Computed values

When a neutral aluminum monovacancy (site 3 of 3) in ordered Ga0.5Al1.5O3 (Cm) (30-atom simulation cell) is calculated with PBEsol, the mean outward relaxation of the nearest neighbours around the defect is 0.235 angstrom and the maximum change in position of a host atom is 0.405 angstrom.
We ran PBEsol on Hf4Zr2C5N (Pm) and found that its mean atomic volume is 12.2 Å3/atom.
In the lab, SiO2 (phase not stated) shows a mean surface energy of 0.307 J/m² (silica). We ran PBEsol on the (110) facet of SiO2 (silicon dioxide) (C222_1) (t_film = 13.2 Å) (remark: doubtful: it includes the strain energy of another functional's geometry) and found that its surface energy σ is 1.86 J/m2.
When a free-standing 2D crystal of H2ZnO2 (P-3m1) (4L) is calculated with r2SCAN+D3(BJ), the thickness excluding van der Waals radii is 17.60 angstrom and the average interlayer distance d is 4.540 angstrom.
When the (100) surface of GaAlN2 (Pmn21) (9.4 Å film) is calculated with HSE06@PBE, the IP is 6.78 eV.
We ran PBE on the (11-20) surface of RuIr (P-6m2) (8.1 Å film) (remark: doubtful: it includes the strain energy of another functional's geometry) and found that its surface energy σ is 3.25 J/m2.
We ran optB88-vdW on a carbon substitutional on boron in AlB2-type zirconium boride (P6/mmm) (sublattice concentration 1/16) and found that its DOS within ~0.4 eV of EF is 0.145 states/eV per atom.
In experiments on the (100) surface of Ga2O3 (C2/m), the electron affinity is 4 eV (single crystal, (100) face, photoemission spectroscopy). We ran PBE on a monoclinic gallia(100) slab (t_film = 17.9 Å) and found that its CBM depth below vacuum is 4.75 eV.
When a sheet of AsI3 is calculated with LDA, the CBM depth below vacuum is 4.11 eV.
When a NbFeZn2(110) slab (P4/mmm) (t_film = 3.9 Å) is calculated with PBEsol, the vacuum work function is 4.23 eV.
In experiments on MoS1.5Se0.5 (alloy, P63/mmc), the optical gap is 1.79 eV (1 layer, photoluminescence). We ran LDA on neutral sulfur on the selenium site in ordered MoS1.5Se0.5 (P3m1) (24-atom simulation cell) and found that its computed largest eigenvalue gap in the neighborhood of the Fermi level is 0.662 eV and its computed HOMO-LUMO gap is 0.662 eV.
When Na2NiCl4 (Pbam) is calculated with revPBE, the net spin moment is 0.29 μB per atom.